First-principles data

With PBEsol, we obtain for wurtzite BeO (P6$_{3}$mc, hexagonal) (uniaxial ε_[0001] = +3%, ε$_{⊥}$ = 0) a mean distance to the nearest neighbour of 1.654 Å, a shortest distance from Be to its first shell of neighbours of 1.654 Å and a longest distance from Be to its first shell of neighbours of 1.694 Å.
With LDA, we obtain for a free-standing 2D crystal of BiSbTe$_{3}$ (+0.8% in-plane biaxial strain) a calculated smallest direct gap of 0.977 eV.
Calculations on antiperovskite Cr$_{3}$GaN (+3% strain applied along the [111] axis) with PET-OMAD-S (machine-learned potential) yield an energy relative to the unstrained cell of 7.152 meV/atom and a uniaxial stress, positive in tension of 7.020 GPa.
Calculations on CaHgBi (F$\bar{4}$3m, cubic) with r2SCAN yield a volume of 31 Å³ per atom.
Calculations on Pb2GeSn (P-4m2) with LDA yield a calculated band gap of 0.0 eV.
Measurements on In0.75Ga0.25P (P63mc) find a band gap of 1.6 eV (nanostructure, 10 K, photoluminescence assigned to band-to-band emission). With GW (G0W0 from PBE), we obtain for In$_{3}$GaP$_{4}$ (P$\bar{4}$m2, tetragonal) a calculated band gap of 1.1 eV.
With PBE+D3(BJ), we obtain for MgCdCl2Br2 (Cm) a lattice constant a of 12.48 Å, a lattice constant b of 3.820 Å, a lattice constant c of 6.632 Å, a density of 3.943 g/cm³, a mean distance to the nearest neighbour of 2.596 Å and a β of the conventional cell of 101.9 °.
With PBEsol, we obtain for Pb$_{2}$SiC (Cm, monoclinic) a volume of 21 Å³ per atom.
Calculations on Mg6O5S (P2/m) (-1.5% uniaxial strain along [010]) with HSE06@PBE yield a calculated band gap of 3.1 eV.
Calculations on Bi$_{2}$O$_{2}$Te (I4/mmm, tetragonal) with PBE+D3(BJ) yield a density of states within about 0.2 eV of the Fermi level of 0.047 states/eV per atom.
Calculations on ZrSe2 (P-3m1) (-4.5% uniaxial strain along [11-20]) with GFN1-xTB (tight binding) (remark: doubtful: it relaxed to a cell whose proportions differ from the given one's by over 8%) yield a lowest optical phonon at the zone centre (negative if imaginary) of 125.7 cm⁻¹.
When unstrained HoBi (Fm-3m) is measured, the band gap is 0 eV (metallic, no gap). Calculations on HoBi (Fm$\bar{3}$m, cubic) ([110]–[001] shear strain: +4.5%) with PBE yield a calculated band gap of 0.0 eV.